DFT results

[AM05] B11 CuTi: mean density of states in a window of roughly ±0.2 eV centred on EF = 0.598 states/eV per atom, ⟨vF⟩ = 3.960 10⁵ m/s
[DFT (PBEsol)] AlAs, -1.5% biaxial strain in the (001) plane: polycrystalline longitudinal elastic wave velocity vl = 5.871 km/s, transverse elastic wave velocity in the polycrystal = 3.248 km/s, Debye temperature derived from elastic moduli = 381.8 K; vs experiment: unstrained AlAs (F-43m): longitudinal speed of sound 5.7 km/s (approximate, derived from GaAs/AlAs superlattice line frequencies with elastic model, along growth axis, Raman folded acoustic phonons); unstrained AlAs (sphalerite, F-43m): Debye temperature 417 K
[r2SCAN meta-GGA] SnSr3Te4 (Pm-3m): average volume per atom = 36.6 A^3/atom
[DFT (PBEsol)] cubic TiH2 (remark: without LO-TO splitting): highest-frequency Γ mode without LO–TO splitting = 1311 cm⁻¹
[r2SCAN meta-GGA] hexagonal NiS, at 15 GPa: bulk resistivity at room temperature = 32.1 uOhm cm
[r2SCAN meta-GGA] AgLi (P4/mmm), 1 + 1 superlattice: ρλ product along [001] = 9.910 10⁻¹⁶ Ω m²
[PET-OMat-S (machine-learned potential)] Cu2AgNi (P4/mmm): bulk modulus B0 = 142 GPa
[DFT (PBEsol)] TaRu2Al (P4/mmm): mean density of states in a window of roughly ±0.2 eV centred on EF = 0.219 states/eV per atom, ⟨vF⟩ = 4.838 10⁵ m/s, G_VRH = 128.6 GPa, isotropic Young's modulus in the Voigt–Reuss–Hill (VRH) scheme = 328.6 GPa, stiffness matrix element C11 = 421.5 GPa, stiffness matrix element C12 = 160.6 GPa
[GW (G₀W₀@PBE)] ZnSiN2 (P3m1): calculated minimum direct energy gap = 1.995 eV
[DFT-LDA] body-centered cubic Ba, -1.2% uniaxial strain along [111]: average volume per atom = 49.2 A^3/atom; vs experiment: unstrained Ba (Im-3m): volume 63.44 Å³/atom (300 K, diffraction)
[WC] Cu5Ca (P6/mmm): formation enthalpy = -0.12 eV atom⁻¹
[HSEsol] TiSiC2 (P-4m2), -2.4% biaxial strain in the (110) plane (remark: doubtful: the step to a band edge, which was taken from another method's bands, may not hold here): calculated band gap Eg = 1.56 eV
[r2SCAN meta-GGA] NbTaSi (P3m1): bulk modulus B0 = 165 GPa
[DFT-LDA] wurtzite CdSe (P6_3mc), at 4 GPa: direction-averaged hole mass mh (harmonic mean) = 0.160 m_e; vs experiment: CdSe (P63mc) at ambient pressure: hole mass 0.6 m_e (density-of-states)
[r2SCAN meta-GGA] Al6WTa (Cmmm): Debye temperature derived from elastic moduli = 508.0 K
[SevenNet-l3i5 (machine-learned potential)] HfTi2C3 (I4/mmm): bulk modulus B0 = 241 GPa